Compound  Space group  Theory  Calculated energy gap [eV]  experimental value
LuCuS₂  #14  HSE06 hybrid DFT  2.4  -
ZrTaN₃  #161  HSE06 hybrid DFT  2.6  -
Cs₃Au₃Sb₂  #217  r2SCAN meta-GGA  0.6  -
MnBr  #12  r2SCAN+U+rVV10  0.5  -
MgAlSiN₃  #4  an optimally tuned hybrid  6.4  -
Zr₂N₂Se  #194  r2SCAN meta-GGA  0.7  -
BiCdS₂Cl  #62  evGW0  3.1  -
BaSb  #92  GGA-PBE  0.8  -
Pd5ZnSe  P4/mmm  r2SCAN meta-GGA  0.0  -
K₃SeS₂  #71  r2SCAN+rVV10  1.6  -
orthorhombic carnegieite NaAlSiO₄  -  r2SCAN meta-GGA  5.4  -
NaFeO₂  #92  GGA-PBE  1.6  -
Sc₄Pt₇Ga₆  #160  r2SCAN meta-GGA  0.0  -
ordered Cs₀.₅Li₀.₅N₃  #83  r2SCAN meta-GGA  4.0  -
Zn₃(SO₄)₂(TeO₃)  #1  HSE06 hybrid DFT  5.2  -
Tl₃CdSbO₅  #1  HSE06 hybrid DFT  2.2  -
BaSrCrF₆  #47  HSE06 hybrid DFT  4.0  -
CaTaO₂N  #2  HSE06 hybrid DFT  4.6  CaTaO2N (orthorhombic perovskite, Pnma): band gap 2.4 eV (powder, diffuse reflectance)
reidite (ZrSiO₄)  #88  HSE06 hybrid DFT  6.0  ZrSiO4 (phase not stated): band gap 6.5 eV (approximate)
PtAl₂I₈  #12  HSE06 hybrid DFT  2.6  -
Lu2Bi2Hf3S12  C2/m  r2SCAN+rVV10  1.6  -
AgF2  Pa-3  GGA-PBE  0.0  AgF2 (alpha-AgF2, Pbca): band gap 2.2 eV (ceramic, spectroscopic ellipsometry)
LiCu₃HfSe₄  #215  HSE06 hybrid DFT  2.7  -
ordered TlBr₀.₅Cl₀.₅  #166  DD-RSH-CAM with spin-orbit coupling  3.5  -
Cs3Pb2F11  I4/mmm  HSE06 hybrid DFT  5.3  -
La4O4Se3  Amm2  an optimally tuned hybrid with spin-orbit coupling  2.7  band gap 1.89 eV (diffuse reflectance)
Sc4AsP2  C2/c  HSE06 hybrid DFT  0.0  -
CsMg₄As₃  #123  r2SCAN+rVV10  1.5  -
VNiB  #62  HSE06 hybrid DFT  0.0  -
Rb₂Ag₂SiS₄  #70  HSE06 hybrid DFT  3.5  -
TiMo₄B₁₅  #187  GGA-PBE  0.0  -
SrTaAsO6  P-6c2  HSE06 hybrid DFT  4.3  -